{"formula": "GeZr3O8", "sg": "Amm2", "xc": "MACE-MPA-0 (machine-learned potential)", "lowest Γ-point phonon frequency excluding acoustic modes (imaginary reported as negative) [1/cm]": -40.43}
{"formula": "SnGe2Se3", "sg": "P3m1, trigonal", "xc": "HSE06 hybrid DFT", "theoretical E_g (direct) [eV]": 0.377}
{"formula": "GaBPSb", "sg": "Pmm2", "xc": "DFT (PBE)", "formation enthalpy [eV atom⁻¹]": 0.12}
{"formula": "Ga3AlB2P6", "sg": "Cm, monoclinic", "xc": "PET-MAD-S 1.6 (machine-learned potential)", "mean atomic volume [A^3/atom]": 17.1}
{"formula": "MoSSe", "case": "2D sheet, -3% equibiaxial in-plane strain", "xc": "GFN1-xTB (tight binding)", "lowest Γ-point phonon frequency excluding acoustic modes (imaginary reported as negative) [1/cm]": 109.0}
{"formula": "Suzuki phase Li6MgF8", "case": "(110) biaxial strain, ε = +2%", "xc": "PBEsol+D3(BJ)", "remark": "doubtful", "hole eff. mass (directional harmonic avg.) [mₑ]": 3.085}
{"formula": "Zn3Mg3N4", "sg": "P2/m", "xc": "DFT (PBE)", "remark": "without LO-TO splitting", "maximum zone-center phonon frequency (no LO-TO splitting) [1/cm]": 678}
{"formula": "Ni3RhAl4", "sg": "Im-3m, cubic", "xc": "DFT (PBE)", "formation enthalpy [eV atom⁻¹]": -0.74}
{"formula": "M'-LuTaO4", "sg": "P2/c", "case": "-1% uniaxial strain along [010]", "xc": "DFT (PBEsol)", "maximum first-shell bond length around lutetium [angstrom]": 2.452, "average lateral strain [%]": 0.222}
{"formula": "CsBaVF7", "sg": "Cmcm, orthorhombic", "xc": "PBE+U", "maximum local spin moment [μB]": 1.010}
{"formula": "ordered Ga0.4Al0.6As", "sg": "I-4m2, tetragonal", "case": "under 6 GPa pressure", "xc": "PW91", "hole eff. mass (directional harmonic avg.) [mₑ]": 0.206}
{"formula": "w-AlN", "xc": "HSE06 hybrid DFT", "theoretical energy band gap [eV]": 5.73, "expt.": "band gap = 5.9 eV (wurtzite, 300 K)"}
{"formula": "body-centered cubic Pd", "xc": "DFT (PBE)", "mean atomic volume [A^3/atom]": 15.4, "expt.": "Pd (Fm-3m): volume = 14.71 Å³/atom (diffraction)"}
{"formula": "Ni3AuAl", "sg": "P2_13, cubic", "xc": "DFT (PBE)", "length of lattice vector a [angstrom]": 6.409}
{"formula": "ordered HgS0.4Se0.6", "sg": "I-4m2, tetragonal", "xc": "DFT (PBE)", "remark": "doubtful", "stiffness matrix element C44 [GPa]": 20.73, "VRH Poisson's ratio": 0.361, "longitudinal sound speed in the polycrystalline material [km s⁻¹]": 2.937, "polycrystalline shear wave velocity [km s⁻¹]": 1.370, "Debye temperature (elastic) [K]": 149.0}
{"formula": "GeSb2SeTe3", "case": "2D sheet, -0.5% equibiaxial in-plane strain", "xc": "DFT (PBEsol)", "theoretical E_g (direct) [eV]": 0.482}